DFT results

* Al₂NP in Pmc2₁, No. 26: PBE calculated density 2.739 g/cm^3, mean nearest-neighbour distance 2.038 angstrom, unit cell dimension a 3.493 angstrom, lattice constant b 6.077 angstrom, lattice constant c 5.651 angstrom, avg. NN distance at the Al site (2 neighbors) 1.958 angstrom
* hcp Au in P63/mmc: PBE average DOS within approximately ±0.2 eV of the Fermi level 0.304 states/eV per atom, average vF 12.97 10⁵ m/s
* tetragonal YNbO₄ in I4₁/a, No. 88: SevenNet-l3i5 (machine-learned potential) volume per atom 12.9 Å^3/atom; vs observed: YNbO4 (C2/c): volume = 12.22 Å³/atom (diffraction)
* MnFe₂ in C2/m, No. 12, under biaxial strain of -0.75% in the (001) plane: PBEsol magnetic moment 0.00 μ_B/atom
* Li₂HfTeO₆ in R3, No. 146: r2SCAN theoretical minimum direct energy gap 4.333 eV
* Zn₂Cd₂SSeTe₂ in Pmm2, No. 25: r2SCAN volume per atom 27.8 Å^3/atom
* Ir₃NiSi₈ in Pmmm, No. 47: LDA (VWN) average DOS within approximately ±0.4 eV of the Fermi level 0.289 states/eV per atom
* SnNBr, nanosheet: PBE softest optical mode frequency at q = 0 (negative if unstable) 51.46 cm⁻¹
* Cu₂V₂O₆Te in C2/m, No. 12: PBE+U volume per atom 14.2 Å^3/atom
* Zn₂SeTe in P2, No. 3, under biaxial strain of +1.2% in the (100) plane: PBEsol E_strained − E_unstrained 2.199 meV/atom, mean in-plane stress σ∥ (positive = tensile) 1.279 GPa
* PbTiO₂S in P4mm, No. 99: PBE directionally averaged hole effective mass (harmonic mean) 0.518 m₀
* RbInS₂ in P6₃/mmc, No. 194: PBEsol volume per atom 24.8 Å^3/atom; vs observed: RbInS2 (C2/c): volume = 29.33 Å³/atom (diffraction)